DFT results

SCAN+rVV10 predicts that InMoO4F [No. 12] (+1.5% uniaxial deformation along [001]) has a computed Eg (direct) of 4.430 eV.
HSE06+D3 predicts that HfS2 [No. 166] (under 0.5 GPa) (remark: without LO-TO splitting) has a highest phonon wavenumber at q = 0 (without LO–TO splitting) of 339 cm^-1. When HfS2 (1T, P-3m1) at ambient pressure is measured, the highest zone-centre phonon is 337.4 cm⁻¹ (single crystal, 300 K, Raman scattering).
DFT-HSE06 predicts that In2Ga3Sb2As3 [No. 44] has a volume per atom of 27.5 A^3/atom.
DFT-PBEsol predicts that W2N [No. 59] has a DOS within ~0.2 eV of EF of 0.325 states/eV per atom, a directionally averaged bare plasma frequency of 4.478 eV and a ⟨ρλ⟩ (orientational average) of 13.62 10⁻¹⁶ Ω m².
vdW-DF3-opt2 gives Sc4Ga3Si5 [No. 8] a DOS within ~0.4 eV of EF of 0.496 states/eV per atom.
DFT (LDA) gives Cd4Cu4As3P [I4mm] a computed bandgap energy of 0.00 eV.
TASK predicts that ZnGa2Se4 [No. 111] (same cell size and shape as ZnIn2Se4) has a computed Eg (direct) of 1.785 eV. When unstrained ZnGa2Se4 (defective stannite, I-42m) is measured, the band gap is 2.44 eV (single crystal, 0 K, temperature-dependent optical absorption).
PET-OMAD-S (machine-learned potential) predicts that NbPd2 [No. 71] has a formation energy per atom of -0.46 eV atom⁻¹.
DFT-HSE06 predicts that Y3As2Bi [No. 164] (+1.6% equibiaxial strain in (0001), other strain components zero) has a wavenumber of the lowest-lying optical phonon at the Brillouin zone centre (negative if imaginary) of 79.33 cm^-1.
r2SCAN+SOC predicts that LaNiO3 [No. 167] has a magnetization M of 0.20 μ_B/atom.
PET-OMat-S (machine-learned potential) gives La2RuAg [No. 11] a Debye temperature from elastic constants of 150.2 K.
DFT-r2SCAN gives ScAgSe2 [No. 156] a density ρ of 5.407 g cm⁻³, an avg. NN distance rNN of 2.629 Å, an a-axis length of 3.955 Å, a unit cell dimension c of 7.045 Å and a mean distance between the Se site and its first-shell neighbors of 2.714 Å. Experiment gives ScAgSe2 (orthorhombic, AgErSe2 type, P212121) a density of 5.33 g/cm³ (X-ray density).
rVV10 gives 1T-VS2 [No. 164] (+1.2% uniaxial deformation along [11-20]) a DOS within ~0.2 eV of EF of 0.542 states/eV per atom, a mean Fermi speed of 2.965 10⁵ m/s, a spin polarisation near the Fermi level of 3.83 %, a largest local magnetic moment (spin contribution) of 0.634 μB, a strain energy of 0.917 meV per atom and a σ_uniaxial (tensile > 0) of 1.456 GPa.
DFT-PBEsol predicts that LiLaNI [No. 160] (remark: doubtful) has a CBM effective mass of 0.40 m₀.
DFT-PBEsol predicts that AlGa3SnAs2Se [No. 8] has a CBM effective mass of 0.04 m₀.
DFT-r2SCAN gives LiYTe2 [No. 166] a formation energy per atom of -1.56 eV atom⁻¹.
RS-DDH predicts that YScInN3 [No. 44] (-0.5% (001) biaxial strain) has a computed Eg (direct) of 2.390 eV.
DFT-PBEsol gives K2CaCd2Te4 [No. 12] a wavenumber of the lowest-lying optical phonon at the Brillouin zone centre (negative if imaginary) of 39.55 cm^-1.
DFT-PBEsol predicts that Mg2STe [No. 160] has a Voigt–Reuss–Hill shear modulus of 14.36 GPa, a VRH Young's modulus of 38.86 GPa, an elastic stiffness constant C11 of 68.19 GPa, an elastic stiffness constant C12 of 32.98 GPa and an elastic stiffness constant C13 of 29.67 GPa.
PBE0-1/3 gives CuAgHgSnS4 [No. 82] a volume per atom of 23.0 A^3/atom.
DFT (LDA) predicts that CdZn5Se2Te4 [No. 156] has a formation energy per atom of -0.47 eV atom⁻¹.
LAK predicts that Ca2PtAuP2 [No. 187] has a DOS within ~0.2 eV of EF of 0.224 states/eV per atom.
BEEF-vdW gives K2CaTiS4 [No. 10] a volume per atom of 24.3 A^3/atom.
MACE-MPA-0 (machine-learned potential) predicts that CaSc2HfO6 [No. 148] has an elastic stiffness constant C44 of 28.81 GPa, a Poisson's ratio from the Hill-averaged bulk and shear moduli of 0.257, a polycrystalline P-wave velocity of 6.052 km/s, a speed of sound (shear waves, polycrystal) of 3.459 km/s and a Debye temperature from elastic constants of 470.4 K.
DFT-PBEsol predicts that PbZnSSe [No. 186] has a relative permittivity εr (electronic contribution, averaged over directions) of 8.191 and a mean long-wavelength refractive index of 2.862.
DFT-PBEsol gives Ti4PtLi [No. 123] a DOS within ~0.2 eV of EF of 0.557 states/eV per atom, a Voigt–Reuss–Hill shear modulus of 40.30 GPa, a VRH Young's modulus of 102.5 GPa, an elastic stiffness constant C11 of 148.4 GPa, an elastic stiffness constant C12 of 47.38 GPa and an elastic stiffness constant C13 of 64.91 GPa.
SCAN predicts that PtAuNi2Si2 [P3m1] has a DOS within ~0.2 eV of EF of 0.362 states/eV per atom.
GFN1-xTB (tight binding) predicts that Sn2PbSi5 [Cmm2] has a wavenumber of the lowest-lying optical phonon at the Brillouin zone centre (negative if imaginary) of 37.20 cm^-1.
DFT-PBEsol predicts that In4GaN5 [No. 82] has a Voigt–Reuss–Hill shear modulus of 60.17 GPa, a VRH Young's modulus of 158.5 GPa, an elastic stiffness constant C11 of 208.7 GPa, an elastic stiffness constant C12 of 101.4 GPa, an elastic stiffness constant C13 of 122.1 GPa and an elastic stiffness constant C33 of 189.1 GPa.
DFT (LDA) gives Na2AlGaS4 [No. 82] a compression modulus of 39 GPa.
MACE-MPA-0 (machine-learned potential) predicts that Ti2MoVN4 [P3m1] has a volume per atom of 9.6 A^3/atom.
DFT-HSE06 predicts that In2GaAlN2P2 [No. 38] has a computed bandgap energy of 0.00 eV.